Calculated properties

[GFN1-xTB (tight binding)] trigonal indium gallium nitride In5GaN6 in P31m, +1% strain applied along the [1-100] axis: volume = 16.6 Å³ per atom
[non-SCC DFTB (tight binding)] monoclinic SiO2 in C2/c: volume = 13.9 Å³ per atom [expt.: volume 17.22 Å³/atom (diffraction)]